First-principles data

compound; symmetry; system; method; remark; result; measured
ilmenite-type LiNbO3; R-3; neutral Nb-on-Li antisite, 40-atom cell; GGA-PBEsol; -; "mean outward shift of the defect site's first shell of neighbours -0.089 Å; largest shift of a host atom 0.229 Å"; -
Al2GaNP2; P3m1, No. 156; (11-20)-oriented surface, 5.5 Å thick film; MS2; -; electron affinity 4.63 eV; -
GeS2 (germanium(IV) sulfide); -; neutral Ge-site vacancy in a sheet, S-rich limit, 36-atom supercell; PBE+D3(BJ); doubtful: it includes the strain energy of another functional's geometry; defect formation energy 3.70 eV; -
ordered Cd0.5Zn0.5ClBr; Cm, No. 8; isolated sheet, layer number N = 1; r2SCAN+D3(BJ); -; ionization potential 7.57 eV; -
AgAl; P3m1, No. 156; Li atom occupying an Ag lattice site (site 1 of 4), 1 in every 16 substituted; GGA-PBEsol; doubtful; substitution energy -0.52 eV; -
ordered InP0.2As0.8; Cm, No. 8; Te atom occupying an As lattice site (site 1 of 4), 1 in every 12 substituted; GGA-PBE; doubtful: it includes the strain energy of another functional's geometry; substitution energy 0.21 eV; -
ordered H2Cd0.5Zn0.5O2; P2/m, No. 10; isolated sheet, 2L; HSE06@PBE; -; ionization potential 5.41 eV; -
MgPbS2; Pmmn, No. 59; (010)-oriented surface, 14.2 Å thick film; HSE06@PBE; -; calculated smallest direct gap 2.228 eV; -
ScZnSi; P-6m2; -; GGA-PBE; -; density of states within about 0.4 eV of the Fermi level 0.419 states/eV per atom; -
SnGeS3Se; C2/m; -; DFT-LDA; -; "lattice constant a 12.30 Å; lattice constant b 6.981 Å; lattice constant c 7.260 Å"; -
EuZn3; Fm-3m; (110) surface, 4.7 Å film; GGA-PBEsol; -; work function 2.84 eV; -
InTi3; -; (0001)-cut slab, ~7 Å thick; GGA-PBE; -; density of states within about 0.2 eV of the Fermi level 2.225 states/eV per atom; -
NiO (nickel(II) oxide); P42/mmc, No. 131; (101)-oriented surface, 4.9 Å thick film; PBEsol+U; -; electron affinity 5.09 eV; NiO (Fm-3m): electron affinity 1.8 eV
FeB-type TiSi; Pnma; (001) surface, 9.9 Å film; rev-vdW-DF2; -; density of states within about 0.2 eV of the Fermi level 0.860 states/eV per atom; -
WS2 (tungsten disulphide); -; neutral S-site vacancy in a sheet, supercell size: 36 atoms; HSE; -; electron affinity 4.10 eV; -
A15 CoV3; -; Ga atom occupying a Co lattice site, x_Ga = 25%; GGA-PBEsol; -; density of states within about 0.4 eV of the Fermi level 1.132 states/eV per atom; -
ordered Ga0.25Al0.75N; Pm, No. 6; Sc atom occupying an Al lattice site (site 2 of 3), x_Sc = 16.7%; GGA-PBEsol; -; "lattice constant a 5.099 Å; lattice constant b 3.182 Å; lattice constant c 5.494 Å; mean distance from the doped site to its 4 nearest neighbours 2.036 Å; change in volume per atom 4.237 %"; -
rhombohedral boron nitride; -; -; HSE; -; calculated band gap 5.43 eV; optical gap 5.95 eV (3-layer polytype, 8 K, micro-photoluminescence)
Au4Mn; I4/m, No. 87; (110)-oriented surface, 4.6 Å thick film; r²SCAN; -; work function 4.97 eV; -
argutite (germania); -; (101)-oriented surface, 7.3 Å thick film; GGA-PBE; -; calculated smallest direct gap 1.818 eV; bulk GeO2 (rutile, P42/mnm): band gap 4.68 eV (10 K, optical absorption)
GeRu; Pm-3m, No. 221; -; GGA-PBE; -; "lattice constant a 3.035 Å; density 10.31 g/cm³; mean distance to the nearest neighbour 2.629 Å; shortest distance between two atoms 2.629 Å"; -
3R-NbS2; R3m; Sb substituting for Nb, 14.3% Sb; r2SCAN+D3(BJ); -; "lattice constant a 3.374 Å; lattice constant c 18.19 Å; mean distance from the doped site to its 6 nearest neighbours 2.622 Å; change in volume per atom 2.880 %"; -
Al2InN3; P3m1, No. 156; neutral N-site vacancy (site 3 of 6), pure-element reservoirs, 36-atom supercell; PET-OMat-S (machine-learned potential); -; defect formation energy 0.20 eV; -
YPb2TaO6; Amm2; (010) surface, 9.3 Å film; GGA-PBE; -; electron affinity 3.56 eV; -